First-principles data

| formula | space group | measured | theory | atomic volume [A^3/atom] |
|---|---|---|---|---|
| α-W | - | volume 15.85 Å³/atom (diffraction) | r2SCAN | 16.0 |
| Ca2CdZnSe4 | Amm2, #38 | - | BEEF-vdW | 31.6 |